Simulation summary

hexagonal LaAlSn [P$\bar{6}$m2] was studied in HSE, where its volume equals 26.5 Å³ per atom.
tetragonal Y$_{6}$Co$_{4}$NiPd [I4/mmm] was studied in HISS, where its volume equals 21.0 Å³ per atom.
monoclinic Hf$_{2}$TiS$_{5}$Se [Cm] (uniaxially strained by +4.5% along [100]) was studied in PET-OMAD-S+D3(BJ) (machine-learned potential), where its volume equals 20.1 Å³ per atom.
Within GAM, GeSi5N8 [F-43m] (+1.6% uniaxial strain along [111]) is found to have a volume of 8.7 Å³ per atom.
monoclinic BAl$_{3}$P$_{2}$Sb$_{2}$ [Cm] was studied in HSE, where its volume equals 21.9 Å³ per atom.
MoP [I41md] was studied in HSE, where its volume equals 14.1 Å³ per atom. In the lab, MoP (P-6m2) shows a volume of 14.35 Å³/atom (diffraction).
Within GGA-PBEsol, tetragonal Sc$_{4}$BiSb$_{3}$Se$_{4}$ [I4mm] is found to have a volume of 23.5 Å³ per atom.
Within LDA, tetragonal Zr$_{2}$Ga [I4/mcm] is found to have a volume of 19.2 Å³ per atom. Experimentally, Zr2Ga (I4/mcm) has a volume of 20.39 Å³/atom (diffraction).
hexagonal Mg$_{3}$BAsO$_{3}$ [P6$_{3}$/mmc] was studied in PET-OMAD-S+D3(BJ) (machine-learned potential), where its volume equals 13.1 Å³ per atom.
trigonal Y$_{2}$In$_{3}$Ga$_{3}$P$_{8}$ [P3m1] was studied in PET-OMat-S (machine-learned potential), where its volume equals 25.4 Å³ per atom.
orthorhombic MoAl [Cmcm] was studied in GGA-PBEsol, where its volume equals 14.9 Å³ per atom.
Y6Cd2AlIn3 [I4mm] was studied in r²SCAN+SOC, where its volume equals 25.8 Å³ per atom.
Within r²SCAN, orthorhombic Ti$_{2}$PtPd [Cmmm] is found to have a volume of 15.3 Å³ per atom.
Within GGA-PBEsol, tetragonal LaOsSi$_{3}$ [I4mm] (under biaxial strain of -2% in the (001) plane) is found to have a volume of 17.5 Å³ per atom.
tetragonal ordered Hf$_{0.5}$Zr$_{0.5}$Li [P4mm] was studied in WC, where its volume equals 21.1 Å³ per atom.
Ruddlesden-Popper Ba$_{2}$SnO$_{4}$ (uniaxially strained by +2% along [110]) was studied in GGA-PBEsol, where its volume equals 16.4 Å³ per atom. Measurements on unstrained Ba2SnO4 (I4/mmm) find a volume of 16.17 Å³/atom (diffraction).
tetragonal MnRe$_{3}$Ga$_{4}$Si$_{4}$ [I4mm] was studied in GAM, where its volume equals 13.0 Å³ per atom.
Be2Si2Bi3Sb [C2] was studied in HISS+SOC, where its volume equals 25.9 Å³ per atom.
tetragonal ordered InP$_{0.2}$As$_{0.8}$ [I$\bar{4}$m2] (under biaxial strain of -1.2% in the (001) plane) was studied in GFN1-xTB (tight binding), where its volume equals 27.6 Å³ per atom.
PtZn3 [P-6m2] was studied in r²SCAN, where its volume equals 14.5 Å³ per atom.
ZrSi2 [Cmcm] was studied in HSE12s+SOC, where its volume equals 16.5 Å³ per atom. Experiment gives it a volume of 16.79 Å³/atom (diffraction).
Within r²SCAN, tetragonal CdMgPt$_{2}$Al [I$\bar{4}$m2] is found to have a volume of 18.0 Å³ per atom.
tetragonal Na$_{2}$Bi$_{2}$O$_{2}$SSe [P4mm] was studied in BLYP, where its volume equals 20.7 Å³ per atom.
Within LDA, monoclinic Sn$_{2}$PbGeSe$_{2}$Te$_{2}$ [Pm] (under biaxial strain of -0.8% in the (001) plane) is found to have a volume of 26.9 Å³ per atom.
Within vdW-DF3-opt1, tetragonal MgHgPb$_{2}$P$_{4}$ [I$\bar{4}$] is found to have a volume of 26.8 Å³ per atom.
MgZnHg4Se4Te2 [Cm] was studied in GGA-PBEsol, where its volume equals 29.0 Å³ per atom.
Within r²SCAN, L12 Ni$_{3}$Sn (uniaxially strained by -0.8% along [001]) is found to have a volume of 12.5 Å³ per atom. Experimentally, unstrained Ni3Sn (Pm-3m) has a volume of 13.03 Å³/atom (diffraction).
Within PET-OMat-S (machine-learned potential), cubic TiP [Fm$\bar{3}$m] is found to have a volume of 15.5 Å³ per atom.
La2NiZnSi2 [Pmm2] was studied in GGA-PBEsol (remark: doubtful: it relaxed to a cell whose proportions differ from the given one's by over 8%), where its volume equals 20.8 Å³ per atom.
monoclinic IBrCl$_{2}$ [Cm] was studied in rVV10, where its volume equals 33.7 Å³ per atom.
tetragonal ordered Cd$_{0.5}$Hg$_{0.5}$S [I$\bar{4}$2d] (under biaxial strain of +0.5% in the (100) plane) was studied in HSE, where its volume equals 25.8 Å³ per atom.
BaSrCa2Li [P4/mmm] was studied in r²SCAN, where its volume equals 48.3 Å³ per atom.